crystal; space group; system; theory; remark; result; observed
AsClTa; R3m, rhombohedral; -; PET-MAD-S 1.6 (machine-learned potential); doubtful: it includes the strain energy of another functional's geometry; formation energy -0.63 eV/atom; -
AlCoCuTi; Pmm2, orthorhombic; (110) face, 8.7-Å-thick slab; LDA; -; work function 4.64 eV; -
germanium; -; -; SevenNet-l3i5 (machine-learned potential); -; volume 23.8 Å³/atom; volume 22.64 Å³/atom (298 K, diffraction)
ordered Nb3Al0.5Ga0.5; Pm-3, cubic; Zn_Ga, 1-in-4 replacement; PBEsol; -; energy of substitution 0.91 eV; -
ordered GaAs0.6Sb0.4; C2, monoclinic; (100) face, 14.1-Å-thick slab; PBE; -; conduction band minimum below the vacuum level 3.68 eV; -
GaB3As3Sb; Pmm2; neutral B vacancy (site 2 of 3), 32-atom cell, from the pure elements; PBE; doubtful: it includes the strain energy of another functional's geometry; ΔE_f 0.28 eV; -
MoN2Nb; P3m1, trigonal; Mo_Nb^× (site 2 of 2), simulation box of 32 atoms; optB88-vdW; -; near-Fermi-level density of states (DOS, window half-width ≈ 0.4 eV) 0.335 states/eV per atom; -
AlAs4Ga2In; R3m, rhombohedral; V_As^× (next to 4 Ga), 32-atom simulation cell, with respect to the elemental phases; PBE; doubtful; ΔE_f 2.87 eV; -
ordered MoS0.5Te1.5; P3m1, trigonal; H_i^×, simulation box of 24 atoms; rev-vdW-DF2; -; largest displacement magnitude among host-lattice atoms 0.076 angstrom; -
Bi3SbTe6; Cm, monoclinic; 2D sheet, 2L; LDA; -; theoretical band gap 0.44 eV; -
In2NP; P3m1; -; PBE+D3(BJ); -; near-Fermi-level density of states (DOS, window half-width ≈ 0.2 eV) 0.123 states/eV per atom; -
As4Be3LaY; P-6m2, hexagonal; -; rSCAN; doubtful: the cell and its end members may not have kept one structure; alloy formation enthalpy from the P-6m2 parent compounds Be3La2As4 and Be3Y2As4 26.73 meV per atom; -
CGeSi2; Cm, monoclinic; -; PET-OMAD-S (machine-learned potential); -; volume 14.8 Å³/atom; -
SnSTe; P3m1; sheet, 4 layers; LDA (VWN); -; theoretical band gap 0.00 eV; -
Sn3GeSi8; P1; -; PBEsol; -; theoretical band gap 0.25 eV; -
theta-alumina; -; (100) face, 11.5-Å-thick slab; revPBE+D3(BJ); -; ionization potential (IP) 6.96 eV; -